DFT results

According to PBEsol, AgNaH2O2 [Pma2] (+2.4% isotropic strain within the (010) plane) (remark: doubtful) has a hole effective mass (harmonic mean over directions) of 2.515 mₑ.

At the LDA level, In4AlGaSe3S3 [Cm] (+1% biaxial strain in the (001) plane) shows a calculated band gap Eg of 1.03 eV.

According to PET-MAD-S 1.6+D3(BJ) (machine-learned potential), γ-GaSe [R3m] (+3% biaxial strain in the (0001) plane) has a lowest ω_opt(Γ) (< 0 if imaginary) of 56.79 cm^-1.

At the PET-OMat-S (machine-learned potential) level, ZrHf3Si4 [Pm] (-1.2% biaxial strain in the (001) plane) shows a cell volume per atom of 17.1 Å^3/atom.

According to PBE+D3(BJ), BiSbTe3 [R3m] has a cell volume per atom of 32.6 Å^3/atom.

At the r²SCAN+D3(BJ) level, PbSiC2 [P3m1] (38% unlike-species pairs, P3m1 ordering) (remark: doubtful: it includes the strain energy of another functional's geometry) shows an energy relative to the ordered P63mc structure of 15.84 meV per atom.

At the SevenNet-l3i5 (machine-learned potential) level, SnSiC2 [P63mc] (remark: without LO-TO splitting) shows a highest-frequency Γ mode without LO–TO splitting of 863 cm^-1.

Measurements on CsPbI3 (Pnma) find a bulk modulus of 14 GPa (powder, synchrotron XRD in a diamond anvil cell). At the LDA level, CsPbI3 [Pm-3m] shows a bulk modulus K of 20 GPa.

Experimentally, FeAl (Pm-3m) at ambient pressure has a volume of 12.32 Å³/atom (diffraction). At the PBE+D2 level, B2 iron monoaluminide (under an applied pressure of 5 GPa) shows a cell volume per atom of 11.2 Å^3/atom.

According to MACE-MPA-0 (machine-learned potential), Mg3Zn2O5 [I4/mmm] has a cell volume per atom of 9.9 Å^3/atom.

When LiNbO3 (R3c) is measured, the band gap is 4.0 eV (approximate value). According to HSE06@PBE, ferroelectric LiNbO3 [R3c] has a calculated band gap Eg of 5.45 eV.

At the LDA level, Mg4Cd3S4Se3 [R3m] (-2.4% isotropic strain within the (11-20) plane) shows a CBM effective mass of 0.16 mₑ.

At the PBE level, ZrHfSiGe [Pmm2] shows a cell volume per atom of 18.6 Å^3/atom.

According to PBEsol, a 2D sheet of Bi2PbTe4 has an E_vac − E_CBM of 4.42 eV.

At the PBE level, SnTiBa2O6 [Pmm2] (+1% equibiaxial strain in (010), other strain components zero) shows a CBM effective mass of 0.36 mₑ.

According to r2SCAN, Sn4RuMg [I4/mcm] (remark: doubtful) has a DOS near EF (about ±0.4 eV) of 0.207 states/eV per atom.

According to PBE, 4H-SiC [P63mc] (+0.5% biaxial strain in the (0001) plane) has a relative change in the (0001) interplanar spacing of -0.093 %.

At the LDA level, PtVSSe3 [P3m1] shows a net spin moment of 0.20 μB/atom.

Experiment gives unstrained TiNBr (Pmmn) a volume of 18.26 Å³/atom (diffraction). According to PBE+D3(BJ), FeOCl-type titanium nitride bromide (+0.75% isotropic strain within the (001) plane) has a cell volume per atom of 18.3 Å^3/atom.

According to PBEsol, wurtzite cadmium selenide (-3% uniaxial strain parallel to [0001]) has a lowest ω_opt(Γ) (< 0 if imaginary) of 30.96 cm^-1.

According to PET-MAD-S 1.6 (machine-learned potential), Pd4Al3Ga [R3] has a lowest ω_opt(Γ) (< 0 if imaginary) of 112.0 cm^-1.

At the r²SCAN+D3(BJ) level, PF5 [P63/mmc] (+6.75% shear strain between [1-100] and [0001]) (remark: doubtful) shows a hole effective mass (harmonic mean over directions) of 8.430 mₑ.

At the vdW-DF2 level, Sb2S2Te [I41md] shows a calculated minimum direct energy gap of 1.207 eV.

According to rev-vdW-DF2, TaFeTe4 [P2/m] has a DOS near EF (about ±0.2 eV) of 0.516 states/eV per atom, a spin polarization near EF of -33.75 % and a largest atomic spin magnetic moment of 0.757 μB.

At the PET-OMat-S (machine-learned potential) level, La2Ni8AlGa [P-6m2] (+6.75% shear strain between [1-100] and [0001]) shows a strain energy of 11.46 meV per atom and a shearing stress (τ) of 3.596 GPa.

At the MACE-MPA-0 (machine-learned potential) level, NbYC2 [R-3m] shows a formation energy per atom of -0.47 eV/atom.

According to r2SCAN, Fe3TeO6 [R3] (+1.5% uniaxial strain parallel to [0001]) has a net spin moment of 0.42 μB/atom.

Experimentally, AgNbO3 (phase not stated) has a band gap of 2.9 eV. At the HSE06@PBE level, AgNbO3 [R3c] shows a calculated band gap Eg of 3.80 eV.

Measurements on SnTe (Fm-3m) find a band gap of 0.18 eV (NaCl type, 300 K). At the PBEsol+SOC level, rock salt tin telluride shows a calculated band gap Eg of 0.20 eV.

At the MACE-MPA-0 (machine-learned potential) level, NbScC2 [P4/mmm] shows a lowest ω_opt(Γ) (< 0 if imaginary) of 155.1 cm^-1.

According to PET-OMAD-S (machine-learned potential), Ga5P2Bi3 [Imm2] (-1.5% biaxial strain in the (100) plane) has a cell volume per atom of 25.8 Å^3/atom.

At the PBE+D3(BJ) level, Al3As2Sb [I-4m2] shows a cell volume per atom of 24.8 Å^3/atom.